Computed values

| Formula | Space group | System | Functional | Remark | Result | experimental value |
|---|---|---|---|---|---|---|
| ZrSi3O8 | Cmmm | neutral O vacancy (next to 3 Si), 24-atom cell | HSE06 hybrid DFT | doubtful | theoretical widest gap near the Fermi level 2.247 eV | - |
| wolframite-type scandium niobate | P2/c | Mn incorporated on the Nb sublattice (Mn_Nb), site fraction 1/4 | DD-r²SCANH | - | theoretical widest gap near the Fermi level 2.465 eV; theoretical gap between filled and empty levels 1.159 eV; net spin moment of the cell 2 μB; largest spin moment on one atom 2.765 μB | ScNbO4 (P2/c): optical gap = 4.8 eV (from a fit with excitons, not a Tauc plot, at room temperature, by diffuse reflectance, on a powder) |
| Mg2Cd3Se5 | Cm | - | DFT-LDA | - | theoretical widest gap near the Fermi level 1.153 eV; theoretical gap between filled and empty levels 1.153 eV | - |
| Y8Zn4Ge4AsN15 | Cm | - | GW (G0W0 from r²SCAN) | - | theoretical widest gap near the Fermi level 1.911 eV; theoretical gap between filled and empty levels 1.911 eV | - |